DFT results

Compound; Space group; Case; Functional; Volume per atom [Å³ per atom]; measured
Pb4VTaNb2Sb4; I4mm, tetragonal; -; PET-OMat-S (machine-learned potential); 23.6; -
Ni2VSi; P21/m, monoclinic; at 20 GPa; DFT (PBEsol); 10.5; -
Zr2WVC4; R-3m, rhombohedral; -; DFT (PBEsol); 11.0; -
Au; R-3m; -; EAM (force field); 17.0; Au (Fm-3m): volume 16.96 Å³/atom (diffraction)
MgHf4C2As; P-6m2, hexagonal; -0.8% uniaxial strain along [0001]; DFT (PBEsol); 16.7; -
Mo2Sn3S6Se4; P3m1; -; rev-vdW-DF2; 22.0; -
FeCr2; Fmmm, orthorhombic; -; MEAM (force field); 11.9; -
ZrTiSn2Se2; P4mm; at 4 GPa; MACE-MPA-0 (machine-learned potential); 20.8; -
Ti2TaSi3; Cmmm; -; r2SCAN meta-GGA; 14.9; -
PtS; P42/m; +1% biaxial strain in the (100) plane; PET-OMAD-S (machine-learned potential); 17.0; unstrained PtS (P42/mmc): volume 18.36 Å³/atom (diffraction)
CuAg3Co3Rh; P-4m2, tetragonal; -0.75% biaxial strain in the (110) plane; SevenNet-l3i5 (machine-learned potential); 14.1; -
ZnMgSrSi2; P4/nmm, tetragonal; -; DFT (PBEsol); 20.3; -
PdPtHf4; P4/mmm, tetragonal; -0.75% biaxial strain in the (001) plane; DFT (PBEsol); 18.7; -
Cd3Au2Sc2; R-3m, rhombohedral; -1.2% biaxial strain in the (0001) plane; PET-MAD-S 1.6 (machine-learned potential); 20.3; -
In2AuAg2Co; P-4m2, tetragonal; -; DFT (PBEsol); 18.0; -
In2Ti6N; P-3m1, trigonal; -; r2SCAN meta-GGA; 16.2; -